Compound & Space group & System & experiment & Functional & Remark & Result \\
\hline
LiCdGa$_2$ & P2/m & neutral Ga$_{Cd}$ (site 2 of 2), 24-atom host supercell & - & DFT (PBE) & - & density of states within about 0.4 eV of the Fermi level 0.340 states/eV per atom \\
FeSe(11$\bar{2}$0) & P6$_3$/mmc & thickness t = 3.7 Å & - & r2SCAN meta-GGA & - & density of states within about 0.4 eV of the Fermi level 0.864 states/eV per atom; spin polarisation near the Fermi level -12.76 %; largest spin moment on one atom 3.026 μB \\
ZnSiAs$_2$ & R3m & - & - & DFT (PBE) & - & density of states within about 0.4 eV of the Fermi level 0.171 states/eV per atom \\
TiMoAl$_{10}$ & P312 & neutral V$_{Al}$ (site 3 of 5), 36-atom host supercell & - & DFT (PBEsol) & doubtful & density of states within about 0.4 eV of the Fermi level 0.590 states/eV per atom \\
Hf$_2$Te$_3$S$_3$ & - & neutral V$_{Hf}$ (site 1 of 2) in a sheet, 32-atom host supercell & - & WC & - & density of states within about 0.4 eV of the Fermi level 0.170 states/eV per atom \\
NbWO4 & P21/c & - & - & WC & - & density of states within about 0.4 eV of the Fermi level 0.927 states/eV per atom \\
Ti$_3$VAl$_2$C$_2$ & P3m1 & Mn$_{Ti}$ (site 3 of 3), 1 in every 12 substituted & - & r2SCAN+rVV10 & - & density of states within about 0.4 eV of the Fermi level 0.414 states/eV per atom; spin polarisation near the Fermi level -0.65 %; net spin moment of the cell 3.083 μB; largest spin moment on one atom 2.854 μB \\
Ba2Ag2PBi & P-6m2 & Cs substituting for Ba, 25% Cs & - & DFT (PBE) & - & density of states within about 0.4 eV of the Fermi level 0.214 states/eV per atom \\
TaNbN$_2$ & P$\bar{6}$m2 & - & - & RPBE & - & density of states within about 0.4 eV of the Fermi level 0.085 states/eV per atom \\
Mg$_3$Ag$_{13}$ & P4mm & Cd$_{Ag}$ (site 8 of 9), 1 in every 26 substituted & - & DFT (PBE) & doubtful & density of states within about 0.4 eV of the Fermi level 0.229 states/eV per atom \\
InAlPSb & R3m & - & - & DFT (PBE) & - & density of states within about 0.4 eV of the Fermi level 0.101 states/eV per atom \\
SbNbS$_4$ & P$\bar{6}$m2 & Ti$_{Nb}$, 1 in every 4 substituted & - & PBE+D3(BJ) & - & density of states within about 0.4 eV of the Fermi level 0.532 states/eV per atom; spin polarisation near the Fermi level 0.89 %; net spin moment of the cell 1.607 μB; largest spin moment on one atom 0.275 μB \\
NiAs-type PtBi & P6$_3$/mmc & Sn$_{Bi}$, doped with 25% tin & - & DFT (PBEsol) & - & density of states within about 0.4 eV of the Fermi level 0.434 states/eV per atom \\
Ti$_3$Ta$_3$C$_4$N$_2$ & P4mm & neutral V$_{C}$ (site 3 of 4), 48-atom host supercell & - & DFT (PBE) & - & density of states within about 0.4 eV of the Fermi level 0.377 states/eV per atom \\
HfZrTi$_4$N$_6$ & P$\bar{1}$ & neutral O$_{i}$, 24-atom host supercell & - & r2SCAN meta-GGA & - & density of states within about 0.4 eV of the Fermi level 0.350 states/eV per atom \\
IrGa$_3$ & P4$_2$/mnm & - & - & revPBE & - & density of states within about 0.4 eV of the Fermi level 0.262 states/eV per atom \\
CuIn$_5$Se$_8$ & I$\bar{4}$m2 & Cd$_{In}$ (6-fold site), 1 in every 10 substituted & - & DFT (PBEsol) & - & density of states within about 0.4 eV of the Fermi level 0.334 states/eV per atom \\
Mn$_2$AlB$_2$ MAB phase & - & - & ordered moment = 0.71 μB (for Mn, 1.6 K, neutron powder diffraction) & DFT (PBE) & - & density of states within about 0.4 eV of the Fermi level 0.571 states/eV per atom; spin polarisation near the Fermi level 21.92 %; largest spin moment on one atom 0.387 μB \\
half-Heusler MgCuBi & F$\bar{4}$3m & neutral V$_{Bi}$, 24-atom host supercell & - & DFT (PBE) & - & density of states within about 0.4 eV of the Fermi level 0.284 states/eV per atom \\
B2 CoAl & Pm-3m & Zn substituting for Al, 25% Zn & - & PW91 & - & density of states within about 0.4 eV of the Fermi level 0.484 states/eV per atom \\
ζ′-Au$_5$Sn & - & Ge$_{Sn}$, 1 in every 4 substituted & - & DFT (PBE) & doubtful & density of states within about 0.4 eV of the Fermi level 0.278 states/eV per atom \\
NbWS$_4$ & Pmma & neutral W$_{Nb}$, 24-atom host supercell & - & PBE+D3(BJ) & doubtful & density of states within about 0.4 eV of the Fermi level 0.339 states/eV per atom \\
δ-WC & - & Mo$_{W}$, doped with 12.5% molybdenum & - & DFT-LDA & - & density of states within about 0.4 eV of the Fermi level 0.165 states/eV per atom \\
Mo$_3$GeSi$_5$ & Fmm2 & Sb$_{Si}$ (next to 3 Ge, 5 Mo and 2 Si), 1 in every 15 substituted & - & r2SCAN+SOC & - & density of states within about 0.4 eV of the Fermi level 0.158 states/eV per atom \\